Calculated properties

PET-OMat-S (machine-learned potential) gives CuAu-ordered CuGaS2 (P-4m2) an E_f of -0.58 eV/atom. DFT (r2SCAN) predicts that In2SnGeGa2Se6 (Amm2) has a DOS near E_F (about ±0.4 eV) of 0.345 states/eV per atom. hybrid DFT (HSE06) gives Hg4PbZnS2Se4 (Cm) a computed E_g of 1.11 eV. DFT (r2SCAN) predicts that PrSCl (P4/nmm) has a total magnetic moment per atom of 0.67 μB per atom. HSE03 gives WTiN (P4/nmm) an atomic volume of 11.8 A^3/atom. DFT-LDA predicts that Ag (Im-3m) has an atomic volume of 16.1 A^3/atom. In experiments on Ag (Fm-3m), the volume is 17.05 Å³/atom (293 K, diffraction). hybrid DFT (HSE06) gives Ni2Pt2GeSi (P4mm) an atomic volume of 13.0 A^3/atom. DFT (PBEsol) gives AgAu (Pm-3m) an atomic volume of 16.9 A^3/atom. TM gives KHfTe2 (R3m) an atomic volume of 29.9 A^3/atom. hybrid DFT (HSE06) predicts that HfCa6S8 (Fm-3m) (+1.5% uniaxial deformation along [111]) has a computed E_g of 3.28 eV. DFT (r2SCAN) gives GaInSbAs (Cm) (pressurized to 1.5 GPa) a longest Ga bond length in the first coordination shell of 2.694 angstrom and a ΔV/V_0 of -2.578 %. DFT-LDA predicts that C4H6N4O3S2 (P-1) (at 1 GPa) (remark: doubtful) has a directionally averaged hole effective mass (harmonic mean) of 5.187 mₑ. DFT (r2SCAN) gives Ga3InSb3As (R3m) (-3% uniaxial deformation along [11-20]) a mean transverse strain ε_trans of 0.690 %. sX-LDA predicts that ZnHg2MgTe4 (I-4) has a computed minimum direct energy gap of 1.176 eV. DFT (PBEsol) predicts that plutonium trifluoride (P6_3/mmc) (+1.6% uniaxial deformation along [11-20]) has a total magnetic moment per atom of 1.25 μB per atom. PET-OMat-S (machine-learned potential) predicts that ZnGa2N (Cmcm) has a wavenumber of the lowest-lying optical phonon at the Brillouin zone centre (negative if imaginary) of -251.6 cm^-1. optB88-vdW gives Sn2Pb4S3Se3 (Cm) ((100) biaxial strain, ε = -1%) an atomic volume of 28.6 A^3/atom. DFT (PBEsol) predicts that Hg4SiGe3 (R3m) has an E_f of 0.27 eV/atom. MACE-MPA-0 (machine-learned potential) gives Co3BSn (Pm-3m) a v_L (polycrystal) of 5.745 km s⁻¹, a polycrystalline transverse sound velocity of 3.038 km s⁻¹ and an elastic-constant Debye temperature T_D of 447.3 K. PET-OMat-S (machine-learned potential) gives Ti2TaMoGe2 (Pmc21) an atomic volume of 16.5 A^3/atom. r2SCAN+rVV10 predicts that Li5NiTi2 (I4/mmm) (in the Ti2NiZn5 lattice) has a DOS near E_F (about ±0.2 eV) of 0.929 states/eV per atom. rVV10 predicts that SnBrI (Pnma) has a directionally averaged hole effective mass (harmonic mean) of 0.551 mₑ, a VRH shear modulus G of 8.46 GPa, a Young's modulus (Voigt–Reuss–Hill average) of 21.82 GPa and a ν_H of 0.290. DFT (PBEsol) gives Sn4InCu2Au (P-3m1) (remark: without LO-TO splitting) a top zone-centre optical mode of 188 cm^-1. rVV10 predicts that C26H34N4 (P-1) (pressurized to 1 GPa) (remark: doubtful: the cell isn't fully relaxed) has a directionally averaged hole effective mass (harmonic mean) of 1.542 mₑ.